Calculated properties

With SevenNet-l3i5 (machine-learned potential), we obtain for YbMg₂SbBi in P3m1, trigonal (-2.25% uniaxial strain parallel to [0001]) a V/N of 29 Å³ per atom. With CHGNet 0.3.0+D3(BJ) (machine-learned potential), we obtain for ordered ZnS₀.₅Se₀.₅ in P4̄m2, tetragonal (ε_biax = +0.5% in the (001) plane) a V/N of 21 Å³ per atom. Calculations on potassium hexahydridoplatinate in Fm3̄m, cubic (ε_biax = +2.4% in the (110) plane) with PET-OMat-S (machine-learned potential) yield a V/N of 16 Å³ per atom. Calculations on Sr₂TeO₅ in C2/c, monoclinic with SevenNet-0 (machine-learned potential) yield a V/N of 15 Å³ per atom. Calculations on LuGaO₃ (lutetium gallium oxide) in P6₃/mmc, hexagonal (ε_biax = +1% in the (0001) plane) with TPSS (remark: doubtful) yield a V/N of 12 Å³ per atom. With DFT (PBEsol), we obtain for CdMnS₂ (cadmium manganese sulfide) in Cm, monoclinic a V/N of 23 Å³ per atom. Calculations on Ba3HfTi2O9 in P4mm (-3.6% biaxial strain in the (001) plane) with SevenNet-l3i5+D3(BJ) (machine-learned potential) yield a V/N of 13 Å³ per atom. Calculations on Ti₆NbN₇ (titanium niobium nitride) in R3̄m, rhombohedral (at p = 6 GPa) with DFT (r2SCAN) yield a V/N of 9 Å³ per atom. Calculations on triiron silicide in Fm3̄m, cubic with DFT (PBE) yield a V/N of 11 Å³ per atom. When Fe3Si (Fm-3m) is measured, the volume is 11.24 Å³/atom (diffraction). With optB88-vdW, we obtain for orthorhombic calcium fluoride a V/N of 13 Å³ per atom. In the lab, CaF2 (Fm-3m) shows a volume of 13.59 Å³/atom (298 K, diffraction). With PBE+U, we obtain for Li₂NiV₃O₁₀ (lithium nickel vanadium oxide) in Pm, monoclinic a V/N of 13 Å³ per atom. Calculations on ordered Si₁.₅Ge₀.₅C in I4̄m2, tetragonal (-1.6% uniaxial strain parallel to [110]) with PET-OMAD-S (machine-learned potential) yield a V/N of 13 Å³ per atom. Calculations on HfTiNbN₃ (hafnium titanium niobium nitride) in P3m1, trigonal (ε_biax = -2.4% in the (0001) plane) with optB88-vdW yield a V/N of 10 Å³ per atom. Calculations on KFe2S6 in Fd-3m (at 2 GPa) with DFT (PBE) (remark: not the ground state) yield a V/N of 20 Å³ per atom. With PET-OMat-S (machine-learned potential), we obtain for Sc₆InN₇ (scandium indium nitride) in R3̄m, rhombohedral (+2.25% uniaxial strain parallel to [112̄0]) a V/N of 12 Å³ per atom. Calculations on ordered Na₀.₅Li₀.₅Ta₀.₅Nb₀.₅O₃ in R3, rhombohedral with MACE-MPA-0+D3(BJ) (machine-learned potential) yield a V/N of 12 Å³ per atom. With DFT (PBE), we obtain for Rb2NaBiCl6 in P4/mmm a V/N of 34 Å³ per atom. With DFT (PBEsol), we obtain for Cd4Hg2SeTe5 in P3m1 (-1.2% biaxial strain in the (0001) plane) a V/N of 33 Å³ per atom. Calculations on ordered Cd₀.₆Zn₀.₄S in R3m, rhombohedral (-1% uniaxial strain parallel to [112̄0]) with DFT (PBE) yield a V/N of 24 Å³ per atom. Calculations on Bi2Te3-type indium(III) telluride in R3̄m, rhombohedral with PBE+D3(BJ) yield a V/N of 30 Å³ per atom. Experimentally, In2Te3 (F-43m) has a volume of 35.18 Å³/atom (diffraction). With PBE+D3, we obtain for Pb₂CGe in R3m, rhombohedral a V/N of 22 Å³ per atom. With DFT (PBEsol), we obtain for HfSi₂N₄ in Cc, monoclinic a V/N of 11 Å³ per atom. With PET-MAD-S 1.6 (machine-learned potential), we obtain for silica in I4₁/amd, tetragonal a V/N of 9 Å³ per atom. Experimentally, SiO2 (P3221) has a volume of 12.57 Å³/atom (diffraction). Calculations on Ti₃NiSi₄ (titanium nickel silicide) in Pm, monoclinic with DFT (r2SCAN) yield a V/N of 14 Å³ per atom. With DFT (PBE), we obtain for LiNb2AgO6 in R32 a V/N of 12 Å³ per atom. Calculations on TiWO₅ (titanium tungsten oxide) in Pmn2₁, orthorhombic (ε_biax = +2.4% in the (001) plane) with DFT (r2SCAN) yield a V/N of 14 Å³ per atom. With DFT (PBE), we obtain for CuAu-ordered Ga₀.₅Al₀.₅As a V/N of 24 Å³ per atom. Calculations on intermetallic Ni₃AgCu₂Sn₂ in Pmm2, orthorhombic (ε_biax = +1.2% in the (001) plane) with PET-OMat-S (machine-learned potential) yield a V/N of 15 Å³ per atom. Calculations on zinc metastannate in Cm, monoclinic with DFT (PBE) yield a V/N of 13 Å³ per atom. Calculations on ordered Sc₀.₂₅In₀.₅Ga₀.₂₅N in Cm, monoclinic (at p = 5 GPa) with DFT (PBEsol) yield a V/N of 14 Å³ per atom. With GFN1-xTB (tight binding), we obtain for NaMo₃Se₃ (sodium molybdenum selenide) in P6₃/m, hexagonal (ε_biax = -0.5% in the (112̄0) plane) a V/N of 19 Å³ per atom. With DFT (LDA), we obtain for Mg₁₄CuCoO₁₆ (magnesium copper cobalt oxide) in P4/mmm, tetragonal (remark: doubtful) a V/N of 9 Å³ per atom.